Simulation summary

| Crystal | Symmetry | Method | Result | expt. |
|---|---|---|---|---|
| Fe6ZnInH2 | Fm-3m | r2SCAN | cell volume per atom 10.7 Å3/atom | - |
| α-cristobalite SiO2 | P41212 | r2SCAN0 | calculated lowest direct bandgap 8.65 eV; density ρ 2.31 g/cm³; E_compound − E_competing phases -392 meV atom⁻¹ | density = 2.3 g/cm³ (low cristobalite, 296 K); SiO2 (P42/mnm): optical gap = 8.75 eV (single crystal, 290 K, optical absorption threshold) |
| lithium fluoroborate (LiBF4) | I-4 | r2SCAN | net magnetization 0.00 μ_B/atom | - |
| Tl5ScO4 | P21/m | r2SCAN+rVV10 | enthalpy of formation -1.46 eV/atom | - |